Computed values

With r2SCAN, we obtain for AuBaMgZn2 [#44] an average volume per atom of 23.7 Å³ per atom. Calculations on CaNi3Si2 [#191] with r2SCAN yield an average volume per atom of 13.8 Å³ per atom. With r2SCAN+rVV10, we obtain for Ba2GeSb4S10 [P42/mbc] an average volume per atom of 25.9 Å³ per atom. As measured, Ba2GeSb4S10 (P42/mbc) has a volume of 25.66 Å³/atom (293 K, diffraction). With r2SCAN+rVV10, we obtain for BiK2LaTe4 [#10] an average volume per atom of 37.5 Å³ per atom. With r2SCAN+rVV10, we obtain for Au4Sb4Sr3 [#71] an average volume per atom of 27.0 Å³ per atom. Calculations on YZn2Ge2 [Cmcm] with r2SCAN yield an average volume per atom of 18.4 Å³ per atom. With r2SCAN, we obtain for AgSc2Zn2 [#127] an average volume per atom of 18.5 Å³ per atom. With r2SCAN, we obtain for CdH5KRb2 [#140] an average volume per atom of 20.7 Å³ per atom. Calculations on FeRh4Pt [P4/mmm] with r2SCAN yield an average volume per atom of 13.8 Å³ per atom. Calculations on LaCuTeSe [P21/c] with r2SCAN+rVV10 yield an average volume per atom of 24.7 Å³ per atom. With r2SCAN, we obtain for Li6ReO6 [P-1] an average volume per atom of 9.3 Å³ per atom. Calculations on Au3Ga4La2Mg [#115] with r2SCAN yield an average volume per atom of 21.1 Å³ per atom. With r2SCAN, we obtain for AlBa8Sn2 [#12] an average volume per atom of 46.5 Å³ per atom. With r2SCAN+rVV10, we obtain for PdSbSr2 [#11] an average volume per atom of 30.8 Å³ per atom. Calculations on Se3Y4 [#166] with r2SCAN+rVV10 yield an average volume per atom of 25.5 Å³ per atom. Calculations on Ge3H2K3O10Tb [#62] with r2SCAN yield an average volume per atom of 14.8 Å³ per atom.